DFT results

According to HSE06 hybrid DFT, GaAl4P5 [Cmc21] has a calculated minimum direct band gap of 2.58 eV, a calculated E_g (with SOC) of 2.51 eV, a crystallographic density D_x of 2.69 g cm⁻³ and a formation energy with respect to competing phases of 7 meV per atom.
According to HSE06 hybrid DFT, scandium oxyiodide [Pmmn] has a calculated minimum direct band gap of 3.37 eV.
At the HSE06 hybrid DFT level, Co3CrO6 [R3] shows a calculated minimum direct band gap of 3.20 eV.
At the HSE06 hybrid DFT level, α-SnS [Pnma] shows a calculated minimum direct band gap of 1.48 eV and a calculated E_g (with SOC) of 1.16 eV. In experiments on it, the smallest direct gap is 1.28 eV (orthorhombic puckered-layer (Pmcn), 300 K, polarized reflection/transmission) and the band gap is 1.09 eV (orthorhombic (GeS-type, Pnma), single crystal, 300 K, optical absorption).
According to HSE06 hybrid DFT, RuAs4 [P2_1/c] has a calculated minimum direct band gap of 0.95 eV.
At the HSE06 hybrid DFT level, RbMnP [P4/nmm] shows a calculated minimum direct band gap of 1.94 eV.
According to HSE06 hybrid DFT, CaSb2O4 [P4_2/mbc] has a calculated minimum direct band gap of 3.61 eV.
According to HSE06 hybrid DFT, dicesium telluride [P4_2/mnm] has a calculated minimum direct band gap of 1.97 eV. As measured, Cs2Te (Pnma) has a band gap of 3.3 eV.
At the HSE06 hybrid DFT level, scandium orthoborate [C2/c] shows a calculated minimum direct band gap of 6.29 eV.
According to r²SCAN+U, NiAu3O6 [C2/c] has a calculated minimum direct band gap of 0.89 eV and a calculated E_g (with SOC) of 0.76 eV.
According to HSE06 hybrid DFT, SrLu3GaSiO9 [P2_1/c] has a calculated minimum direct band gap of 5.58 eV.
At the HSE06 hybrid DFT level, Ti2Nb3Co4CuGe5 [R3m] shows a calculated minimum direct band gap of 1.26 eV.
According to r2SCAN meta-GGA, InSb2Se4I [C2/m] has a calculated minimum direct band gap of 0.85 eV and a calculated E_g (with SOC) of 0.76 eV.
According to r2SCAN meta-GGA, Ba7Ru2O12 [P2_1] has a calculated minimum direct band gap of 1.47 eV.
According to HSE06 hybrid DFT, TiRe2O6 [P-31m] has a calculated minimum direct band gap of 0.15 eV.
At the HSE06 hybrid DFT level, ZnHf2Zr3Ta2O16 [P21] shows a calculated minimum direct band gap of 4.77 eV.